Volume, by material and method

chalcopyrite CuInTe2. Calculations give 29.46 Å³/atom with revPBE+D3, 30.5 Å³/atom with PBE0, 31.23 Å³/atom with SevenNet-l3i5 (machine-learned potential), 28.61 Å³/atom with DFT-LDA and 29.57 Å³/atom with DFT (PBEsol). In the lab it is 29.33 Å³/atom (diffraction).

C10H8N2O (P-1). Calculations give 9.82 Å³/atom with r2SCAN+rVV10. Measurements give 10.71 Å³/atom (294 K, diffraction).

TlP5 (Pmc21). Calculations give 23.77 Å³/atom with r2SCAN meta-GGA. Experiment gives 22.60 Å³/atom (diffraction).

C6PF15 (R-3). Calculations give 12.75 Å³/atom with HSE06+D3, 13.81 Å³/atom with MACE-MPA-0+D3(BJ) (machine-learned potential), 12.49 Å³/atom with r2SCAN+D3(BJ), 12.38 Å³/atom with rVV10 and 11.98 Å³/atom with r2SCAN+rVV10. Experiment gives 12.85 Å³/atom (100 K, diffraction).